{"formula": "orthorhombic BaFeO4", "sg": "Pnma, No. 62", "xc": "r2SCAN meta-GGA", "formation enthalpy [eV atom⁻¹]": -1.90}
{"formula": "orthorhombic BeWN2", "sg": "Pnnm, No. 58", "xc": "r²SCANh", "formation enthalpy [eV atom⁻¹]": -0.90}
{"formula": "tetragonal LaOI", "sg": "P4/nmm, No. 129", "xc": "vdW-DF-cx", "formation enthalpy [eV atom⁻¹]": -2.89}
{"formula": "trigonal K2PtZn", "sg": "P-3m1, No. 164", "xc": "r2SCAN meta-GGA", "formation enthalpy [eV atom⁻¹]": -0.17}
{"formula": "rhombohedral Ba2IrCl", "sg": "R-3m, No. 166", "xc": "r²SCAN+rVV10", "formation enthalpy [eV atom⁻¹]": -1.19}
{"formula": "trigonal Na2Bi2Ga2O7", "sg": "P-3, No. 147", "xc": "r2SCAN meta-GGA", "formation enthalpy [eV atom⁻¹]": -1.72}
{"formula": "hexagonal NbMn6Al2Ge4", "sg": "P6/mmm, No. 191", "xc": "r2SCAN meta-GGA", "formation enthalpy [eV atom⁻¹]": -0.18}
{"formula": "β-MoB", "sg": "Cmcm", "expt.": "MoB (I41/amd): formation enthalpy -103.9 kJ/mol (powder, 298 K)", "xc": "r2SCAN meta-GGA", "formation enthalpy [eV atom⁻¹]": -0.51}
{"formula": "orthorhombic YBeB4", "sg": "Cmmm, No. 65", "xc": "r2SCAN meta-GGA", "formation enthalpy [eV atom⁻¹]": -0.47}
{"formula": "HBO2", "sg": "P1", "expt.": "HBO2 (orthorhombic, Pnma): formation enthalpy -788.76 kJ/mol (298 K)", "xc": "r²SCAN+rVV10", "formation enthalpy [eV atom⁻¹]": -1.99}
{"formula": "Rb2VOF4", "sg": "P4mm", "xc": "r2SCAN meta-GGA", "formation enthalpy [eV atom⁻¹]": -3.09}
{"formula": "Li3CaCuN2", "sg": "Imma", "xc": "HSE06 hybrid DFT", "formation enthalpy [eV atom⁻¹]": -0.45}